First-principles data

Q: What does HSE06 hybrid DFT give for trigonal TiHf2S4Se2 (P-3m1) (remark: doubtful: it includes the strain energy of another functional's geometry)?
A: The enthalpy of formation is -1.5 eV per atom.

Task: estimate the HSE06 hybrid DFT result for tetragonal Sr2SiAl7 (P-4m2) (remark: doubtful: it includes the strain energy of another functional's geometry).
Answer: enthalpy of formation -0.2 eV per atom

Task: estimate the rVV10 result for rhombohedral Tl2Ga2Se3Te (R3m) (+1.6% biaxial strain in the (0001) plane).
Answer: V/N 31 Å3/atom

Task: estimate the HSE06 hybrid DFT result for trigonal Ba3SrTaNbO9 (P3m1).
Answer: enthalpy of formation -3.0 eV per atom

Q: What does PET-OMat-S (machine-learned potential) give for monoclinic Sr2Au2Zn3Si3 (C2)?
A: The V/N is 21 Å3/atom.

Task: estimate the PET-MAD-S 1.6+D3(BJ) (machine-learned potential) result for rocksalt RaS.
Answer: V/N 35 Å3/atom

Q: What does PET-OMAD-S (machine-learned potential) give for L12 TaRh3 (+1.2% uniaxial strain along [001])?
A: The V/N is 14 Å3/atom.
Measurements on unstrained TaRh3 (Pm-3m) find a volume of 14.38 Å³/atom (diffraction).

Task: estimate the SevenNet-0 (machine-learned potential) result for orthorhombic NbMo2Si6 (C222) (+1% biaxial strain in the (001) plane) (remark: without LO-TO splitting).
Answer: highest-frequency Γ mode without LO–TO splitting 384 cm⁻¹

Q: What does rVV10 give for trigonal NiSe2 (P-3m1) (-1.2% biaxial strain in the (0001) plane) (remark: without LO-TO splitting)?
A: The highest-frequency Γ mode without LO–TO splitting is 252 cm⁻¹.

Task: estimate the DFT (PBEsol) result for rhombohedral NaLuBi2O6 (R3).
Answer: elastic Debye temperature θ_D 320.6 K

Task: estimate the RS-DDH result for monoclinic C3FN (P2_1/m).
Answer: theoretical minimum direct band gap 8.313 eV

Task: estimate the MACE-MPA-0 (machine-learned potential) result for B11 TiAg (P4/nmm) (+0.8% uniaxial strain along [110]) (remark: without LO-TO splitting).
Answer: highest-frequency Γ mode without LO–TO splitting 281 cm⁻¹